Calculated properties

crystal, space group, experimental value, functional, computed bandgap [eV]
ordered In0.5Ga0.5N, #33, "In0.5Ga0.5N (alloy, wurtzite, P63mc): band gap = 1.75 eV (film, 295 K, optical absorption)", DFT-HSE06, 1.76